crystal; symmetry; system; theory; remark; result; experiment
Co2FeSi; P42/mmc; -; DFT-LDA; -; net spin moment 1.18 μ_B/atom; Co2FeSi (Fm-3m): saturation moment per atom 1.48 μB (1.8 K, SQUID magnetometry)
massicot (lead(II) oxide); -; under 1 GPa; r2SCAN+rVV10; -; "a-axis length 5.817 Å; lattice parameter b 5.425 Å; c 4.714 Å; crystal density 9.966 g/cm³; mean nearest-neighbor separation 2.232 Å; minimum first-shell distance around Pb 2.232 Å"; "PbO (Pbcm): a = 5.891, b = 5.489, c = 4.775 Å (diffraction, on the paper's own axes); PbO (yellow, Pbcm) at ambient pressure: density 9640 kg/m³, or 9.64 g/cm³ (298 K)"
triclinic Sn2NbTa3S12; P1; -; MACE-MPA-0 (machine-learned potential); without LO-TO splitting; highest phonon wavenumber at q = 0 (without LO–TO splitting) 409 cm-1; -
Sc6Te2S; C2/m; -; DFT-LDA; doubtful: it includes the strain energy of another functional's geometry; enthalpy of formation -1.13 eV/atom; -
monoclinic TaBiBa2O6; -; under biaxial strain of +3% in the (010) plane, other dimensions fixed; HSE06 hybrid DFT; -; calculated band-gap energy 3.59 eV; TaBiBa2O6 (R-3): band gap 3.2 eV (film, 40 nm, optical absorption)
Sc2AlInS6; Cm; -; MS1; doubtful: it includes the strain energy of another functional's geometry; enthalpy of formation -1.38 eV/atom; -
ZrS; P63/mmc; -; r2SCAN meta-GGA; -; calculated band-gap energy 0.00 eV; ZrS (NaCl type, Fm-3m): band gap 0 eV (a metal, no gap)
monoclinic Mg2CaS3; C2/m; -; HSE06 hybrid DFT; -; relative energy vs. Immm ordering -9.354 meV atom⁻¹; -
rhombohedral TiCr2NiSe6; R3; -; PET-OMat-S (machine-learned potential); -; "GH 31.87 GPa; VRH Young's modulus 83.27 GPa; c11 107.5 GPa; c12 55.52 GPa; c13 52.44 GPa; c33 109.8 GPa"; -
trigonal Re2V2S3Te5; P3m1; -; r2SCAN+rVV10; doubtful; volume 22.6 Å^3/atom; -
cubic tin disulfide (SnS2); Fd-3m; under 1 GPa; MN15-L; -; average electron effective mass 0.39 m0; -
orthorhombic silver tricyanomethanide (AgC4N3); Ima2; under 4 GPa; rev-vdW-DF2; doubtful; direction-averaged hole mass mh (harmonic mean) 2.653 m0; -